compound  symmetry  case  theory  remark  result  experiment
intermetallic Ru2CoAl3  P4/mmm  -  PBEsol  without LO-TO splitting  highest zone-center phonon frequency 386 cm⁻¹  -
ZnAc2O4  I4/mmm  +0.5% biaxial strain in the (001) plane  MACE-MPA-0+D3(BJ) (machine-learned potential)  -  volume 14 Å³ per atom  -
Rb2TlAs (rubidium thallium arsenide)  Amm2  -  WC  -  formation energy -0.3 eV per atom  -
Co2PtNi2Al5  P4mm  P4mm order with 27% unlike pairs  r2SCAN  -  lattice constant a 2.832 Å; lattice constant c 15.04 Å; density 7.782 g/cm³; mean distance to the nearest neighbour 2.481 Å  -
Pb4SnS4Te  I4mm  under uniaxial strain of +0.5% in the [100] direction  r2SCAN  -  lattice constant c 31.91 Å; density 6.913 g/cm³; mean distance to the nearest neighbour 2.830 Å; shortest distance from Te to its first shell of neighbours 3.148 Å; longest distance from Te to its first shell of neighbours 3.204 Å; mean transverse strain -0.177 %  -
SnPt3S3Se5  Pm  -  rev-vdW-DF2  -  volume 21 Å³ per atom  -
GaHfZr2N4 (gallium hafnium zirconium nitride)  P2/m  -  SevenNet-l3i5 (machine-learned potential)  -  formation energy -1.2 eV per atom  -
N  P21  at 3 GPa  HLE16  -  computed smallest direct gap 7.391 eV  N2 (Pa-3): optical gap 8.5 eV (film, 6 K, VUV absorption)
RbZnSeH  R-3m  -  HSE06  -  density 4.063 g/cm³; mean distance to the nearest neighbour 2.225 Å; lattice constant a 4.152 Å; lattice constant c 37.90 Å; mean distance from the Rb site to its 6 nearest neighbours 3.096 Å  -
CaHgGe  Pnma  -  HSE06  -  computed band gap 0.0 eV  -
Mo2ZrVSe8 (molybdenum zirconium vanadium selenide)  Pmm2  -  r2SCAN+D3(BJ)  -  net magnetic moment 0.1 μB per atom  -
Nd2FeCoO6 (neodymium iron cobalt oxide)  P4/mmm  at 15 GPa  PET-OMat-S (machine-learned potential)  -  volume 10 Å³ per atom  -